Simulation summary

## FeB (space group Pnma), -2.4% uniaxial strain along [010]
WC results
density of states within about 0.2 eV of the Fermi level: 0.744 states/eV per atom
spin polarisation near the Fermi level: -75.51 %
largest spin moment on one atom: 1.198 μB
lab value: unstrained FeB (Pnma): ordered moment 1.1 μB (for Fe, 4 K, magnetisation)